PBEsol run on GaAl2 [I4/mmm], -0.8% uniaxial strain along [100] (remark: doubtful: the k-mesh, or the interpolation on it, may be too coarse) finished: mean atomic volume = 16.6 A^3/atom
PET-OMat-S (machine-learned potential) run on alpha-Ga2O3 [R-3c] finished: mean atomic volume = 10.1 A^3/atom [lab value: Ga2O3 (C2/m): volume 10.44 Å³/atom (273 K, diffraction)]
PET-OMat-S (machine-learned potential) run on Hf2Zr2NbN5 [R-3m] finished: mean atomic volume = 11.7 A^3/atom
SevenNet-l3i5 (machine-learned potential) run on Sc2GaN3 [P-3m1] finished: mean atomic volume = 10.9 A^3/atom
PBEsol run on ScAlIn2O6 [R3], +1.2% biaxial strain in the (10-10) plane finished: mean atomic volume = 11.4 A^3/atom
PBEsol run on HfSnS4 [Pmmn] finished: mean atomic volume = 23.6 A^3/atom
AM05 run on L12 Fe3Pt [Pm-3m], at 3 GPa finished: mean atomic volume = 12.2 A^3/atom [lab value: Fe3Pt (Pm-3m) at ambient pressure: volume 12.97 Å³/atom (diffraction)]
LDA run on HfS2 [Pa-3] finished: mean atomic volume = 19.5 A^3/atom
Stillinger-Weber (force field) run on Zn2SeTe [P3m1] finished: mean atomic volume = 25.6 A^3/atom
PBE run on SrAl2HfO6 [P4/mmm] finished: mean atomic volume = 10.2 A^3/atom
MACE-MPA-0 (machine-learned potential) run on ordered HfSiSe0.5S0.5 [P4mm], +1% uniaxial strain along [001] finished: mean atomic volume = 17.4 A^3/atom
PET-OMat-S (machine-learned potential) run on SrLaFe2O6 [R32] finished: mean atomic volume = 12.1 A^3/atom